DFT results

| Compound | Symmetry | Functional | Remark | Result | measured |
|---|---|---|---|---|---|
| B$_{2}$Be$_{3}$N$_{4}$ | P6$_{3}$/mmc, No. 194 | r²SCAN | - | cell volume per atom 6.4 Å³/atom | - |
| BeHPO4·5H2O | P1 | r2SCAN+rVV10 | - | cell volume per atom 7.7 Å³/atom | - |
| Al$_{2}$NiOs | I4/mmm, No. 139 | r²SCAN | - | mass density 9.89 g/cm^3; cohesive energy E$_{c}$ 5.57 eV atom⁻¹; N(E$_{F}$) 0.35 per eV per atom | - |
| Li2Co2VO4(AsO4) | Amm2 | r2SCAN+U | - | largest site-resolved magnetic moment 2.60 μB; μ_0M_s 0.00 T; ferromagnetic stabilization energy relative to the lowest competing magnetic order -2.5 meV per magnetic atom | - |
| hexagonal CsF$_{3}$Ni | - | r2SCAN+U | the magnetic order is undecided | largest site-resolved magnetic moment 1.73 μB; μ_0M_s 0.27 T; ferromagnetic stabilization energy relative to the lowest competing magnetic order 0.0 meV per magnetic atom | ordered moment = 2.26 μB (for Ni, neutron diffraction); CsF3Ni (phase not stated): saturation moment per atom = 0.12 μB (4.2 K, not the form ordering near 2.7 K) |
| AlSi$_{2}$Te$_{6}$Tl | P312, No. 149 | HSEsol | - | E$_{f}$ -0.23 eV atom⁻¹ | - |
| Gd$_{2}$LiMnO$_{6}$ | P2$_{1}$/c, No. 14 | PBE | - | largest site-resolved magnetic moment 6.79 μB; μ_0M_s 1.68 T; abs((N_↑ − N_↓)/(N_↑ + N_↓)) at E$_{F}$ 100 %; ferromagnetic stabilization energy relative to the lowest competing magnetic order 8 meV per magnetic atom | - |
| CN$_{4}$Na$_{2}$O | R3m, No. 160 | r²SCAN | - | cell volume per atom 14.1 Å³/atom | - |